Computed values

tetragonal yttrium tantalate (YTaO4) (P-4m2, No. 115) by GGA-PBE (remark: doubtful: it includes the strain energy of another functional's geometry) -> formation energy -3.04 eV per atom; vs experimental value: YTaO4 (M' monoclinic, P2/c): formation enthalpy = -2067 kJ/mol (powder, 298 K, oxide melt solution calorimetry with literature oxide enthalpies)
Sr2ZrTiO6 (P4/mmm), at 15 GPa by r²SCAN -> calculated band gap 3.00 eV
monoclinic Li2CrO3 (C2/c, No. 15) by PBE+U -> formation energy -2.26 eV per atom
orthorhombic ordered Ba0.5Ca0.5ZrO3 (Cmmm, No. 65) by MS2 (remark: doubtful: it includes the strain energy of another functional's geometry) -> energy relative to the P4/mmm structure -13.01 meV/atom